{"compound": "B2PAs", "space_group": "P-4m2", "system": "biaxially strained by +1.5% in the (100) plane", "method": "HSE06", "remark": "without LO-TO splitting", "highest zone-center phonon [cm⁻¹]": 774}
{"compound": "Cu2SiS3", "space_group": "Cmc21", "system": "uniaxial strain ∥ [100]: +1%", "method": "SG4", "energy relative to the unstrained cell [meV/atom]": 0.481, "uniaxial stress, positive in tension [GPa]": 1.016}
{"compound": "InAuHf", "space_group": "F-43m", "system": "biaxially strained by -1% in the (001) plane", "method": "r2SCAN", "energy relative to the unstrained cell [meV/atom]": 2.621, "mean in-plane stress, positive in tension [GPa]": -1.893}
{"compound": "AsScSeTe2", "space_group": "R-3m", "method": "r²SCAN+rVV10", "calculated smallest direct gap [eV]": 0.552}
{"compound": "Cd8SeTe7", "space_group": "P-4m2", "method": "PBEsol", "elastic Debye temperature [K]": 162.7}
{"compound": "GaAlAu4Ba2Ge2", "space_group": "C222", "method": "rev-vdW-DF2", "formation energy [eV per atom]": -0.56}
{"compound": "RuLiF6", "space_group": "P312", "method": "r²SCAN+SOC", "magnetic moment [μB per atom]": 0.37}
{"compound": "AuNaRb2O", "space_group": "P4/mmm", "method": "PBEsol", "lowest optical phonon at the zone centre (negative if imaginary) [cm⁻¹]": 19.04}
{"compound": "Ti4S7Te", "space_group": "R3m", "method": "r2SCAN", "formation energy [eV per atom]": -1.42}
{"compound": "Sn2Ni2ScLa", "space_group": "P-3m1", "system": "shear strain of +0.75% between the [11-20] and [0001] directions", "method": "r2SCAN", "calculated band gap [eV]": 0.00}
{"compound": "RbPSe3", "space_group": "Immm", "method": "HSE06", "volume [Å³ per atom]": 33.5, "lab value": "RbPSe3 (P3121): volume 29.22 Å³/atom (100 K, diffraction)"}
{"compound": "MgLa3Y2", "space_group": "P4/mmm", "system": "-0.75% uniaxial strain along [110]", "method": "r2SCAN", "remark": "doubtful: it relaxed to a cell whose proportions differ from the given one's by over 8%", "lowest optical phonon at the zone centre (negative if imaginary) [cm⁻¹]": 47.84}
{"compound": "HgZnZr2Sc8", "space_group": "I4/mmm", "system": "uniaxial strain ∥ [110]: -1%", "method": "HSE06", "density of states within about 0.4 eV of the Fermi level [states/eV per atom]": 0.967, "energy relative to the unstrained cell [meV/atom]": 0.703, "uniaxial stress, positive in tension [GPa]": -0.761}
{"compound": "ZrSr6O8", "space_group": "Fm-3m", "method": "MACE-MPA-0 (machine-learned potential)", "bulk modulus [GPa]": 79}
{"compound": "LaSrSi2", "space_group": "Pmc21", "method": "r²SCAN+SOC", "formation energy [eV per atom]": -0.64}
{"compound": "V", "space_group": "Im-3m", "system": "+1.5% uniaxial deformation along [111], cell otherwise fixed", "method": "PBEsol", "density of states within about 0.2 eV of the Fermi level [states/eV per atom]": 1.768, "mean Fermi velocity [10⁵ m/s]": 3.990, "Drude plasma energy (mean over directions) [eV]": 8.300, "Drude plasma energy (in the basal plane) [eV]": 8.283, "Drude plasma energy (along c) [eV]": 8.334, "resistivity times mean free path, ρλ (mean over directions) [10⁻¹⁶ Ω m²]": 3.402, "lab value": "unstrained V (Im-3m): plasma energy 5.2 eV, plasma energy 4.92 eV (from infrared Drude fit, optical)"}
{"compound": "V2NAs", "space_group": "P63/mmc", "method": "r2SCAN", "volume [Å³ per atom]": 11.6}
{"compound": "Zn2AuErY2", "space_group": "P-3m1", "method": "HSE06", "density of states within about 0.2 eV of the Fermi level [states/eV per atom]": 0.589, "spin polarisation near the Fermi level [%]": 0.97, "largest spin moment on one atom [μB]": 3.051}
{"compound": "In3AuBa", "space_group": "I4mm", "system": "biaxially strained by +1% in the (110) plane", "method": "r2SCAN", "remark": "without LO-TO splitting", "highest zone-center phonon [cm⁻¹]": 141}
{"compound": "Au3PtCa2", "space_group": "R-3m", "method": "r2SCAN", "resistivity times mean free path, ρλ (along c) [10⁻¹⁶ Ω m²]": 20.35}
{"compound": "BaSeBr", "space_group": "Immm", "system": "uniaxial strain ∥ [010]: -4.5%", "method": "B3PW91", "calculated band gap [eV]": 2.78}
{"compound": "BiCaS2Br", "space_group": "C2/m", "method": "WC", "formation energy [eV per atom]": -1.38}
{"compound": "MnSn2Te4", "space_group": "C2/m", "method": "r2SCAN", "mean distance from Sn to its 6 nearest neighbours [Å]": 3.112}
{"compound": "MgLiH3", "space_group": "R3c", "method": "HSE06", "volume [Å³ per atom]": 9.3}